Simulation summary

r²SCAN+U ΔSCF, scaled to measurement predicts that Ba₂Sr(BO₃)₂ (C2/m, No. 12) has a position of the lowest-energy 4f-5d absorption band of Eu(II) of 2.19 eV.
HSE06 predicts that SrGeSe₂ (P2₁/c, No. 14) has a calculated E_gap of 1.98 eV.
HSE06 gives LiHoSe₂ (R3̄m, No. 166) (remark: 4f levels left out) a calculated E_gap of 2.31 eV.
r2SCAN gives ScIn₂Se₄ (R3̄m, No. 166) a total magnetic moment per atom of 0.00 μB per atom.
r2SCAN predicts that Sr₄Hg₃Sb (I4/mmm, No. 139) has a total magnetic moment per atom of 0.00 μB per atom.
LDA gives Sc₄BiS₂ (Pnma, No. 62) an E_f of -1.48 eV/atom.
r²SCAN+U gives rock-salt burnt lime (Fm3̄m, No. 225) a V/N of 13.8 A^3/atom. Experiment gives CaO (Fm-3m) a volume of 13.94 Å³/atom (298 K, diffraction).
HSE06 gives InGa3O6 (P-1) (remark: without LO-TO splitting) an ω_max(Γ) of 748 cm-1.
r2SCAN gives TaSi₁₅B₈P₈(223̄) surface (C2, No. 5) (remark: may be polar) a γ_surf of 1.53 J/m².
r²SCAN+U predicts that LuSc₇Cr₈Te₈O₄₈ (P1̄, No. 2) has a G of 95 GPa and a Young's modulus E of 242 GPa.
r²SCAN+rVV10 predicts that Ba2WO5 (Pnma) has a total magnetic moment per atom of 0.00 μB per atom.
LDA predicts that As₂Te₂S (R3̄m, No. 166) has a bulk modulus of 44 GPa.
r²SCAN+U+rVV10, harmonic predicts that Ga2MoO6 (P42/mnm) has a r2SCAN+U frequency of the lowest zone-center optical mode (imaginary reported as negative) of 45 cm-1, a r2SCAN+U wavenumber of the highest optical mode at Γ excluding the non-analytical term of 850 cm-1, a wavenumber of the softest cell-doubling mode from r²SCAN+U (negative when imaginary) of 38 cm-1, a lowest phonon frequency ω_min in r2SCAN+U (negative if imaginary, otherwise set to 0) of 0 cm-1, a maximum phonon frequency (r2SCAN+U) of 853 cm-1 and a centroid of the r2SCAN+U phonon DOS of 387 cm-1.
r2SCAN gives brannerite-type manganese(II) metavanadate (C2/m, No. 12) a mean surface energy of the equilibrium morphology of 0.669 J/m², a relative area of the most exposed facet family in the Wulff construction of 30 %, a flatness of the equilibrium crystal habit of 1.27, an elongation of the equilibrium crystal shape of 1.05 and an energy of formation of a 5 nm nanocrystal of -2.397 eV/atom.
HSE06 gives a neutral vacancy on the sulfur sublattice (VS) in Cu₂MgSiS₄ (Pmn2₁, No. 31) (μ_S at the S-rich limit) an E_f of 3.15 eV.
r2SCAN predicts that interstitial nitrogen (Nᵢ) in Mn₃Fe₂Ge₃ (P6₃/mcm, No. 193) has a binding energy of a single interstitial N atom of 0.25 eV, an excess volume of the cell with one added N atom over the pristine cell of -2.2 Å^3 and a total magnetic moment of the cell with one extra N atom relative to the pristine cell of -2.25 μB.
r2SCAN predicts that YAsS(100) surface (Pnma, No. 62) has an ionisation energy of 5.34 eV.
r2SCAN gives inverse spinel dimagnesium titanate (Imma, No. 74) a theoretical density of 3.56 g/cc, an energy above the lowest-energy combination of other phases of 26 meV atom⁻¹ and an atomization energy per atom of 5.92 eV/atom. Experimentally, Mg2TiO4 (Fd-3m) has a density of 3.52 g/cm³ (single crystal, synthetic octahedral crystals, specific gravity).
r2SCAN gives Sc₅Ge₂Te₂ (Cmce, No. 64) (remark: the magnetic order is undecided) a highest magnetic moment on any atom of 0.38 μB, a saturation magnetisation μ_0M_s of 0.12 T, a Fermi-level spin polarization magnitude of 13 % and an energetic preference for ferromagnetism over the lowest-lying alternative ordering of 3 meV per magnetic atom.
r2SCAN gives RuIr₃O₈(013) surface (Immm, No. 71) a γ_surf of 2.04 J/m².
r2SCAN predicts that strontium lutetium oxide (SrLu₂O₄) (Pnma, No. 62) has a V/N of 13.9 A^3/atom.
r²SCAN+rVV10 gives B33 HfPt(010) surface an electron work function of 4.16 eV.
r²SCAN+rVV10 gives NaInTe₂ (I4/mcm, No. 140) a theoretical density of 5.29 g/cc, an energy above the lowest-energy combination of other phases of -20 meV atom⁻¹ and an atomization energy per atom of 2.93 eV/atom.
HSE06+D3 gives Hg₄CdSe₅ (I4̄m2, No. 119) a calculated minimum direct band gap of 0.18 eV, a calculated electronic band gap Eg with SOC included of 0.05 eV, a theoretical density of 7.75 g/cc and an energy above the lowest-energy combination of other phases of 3 meV atom⁻¹.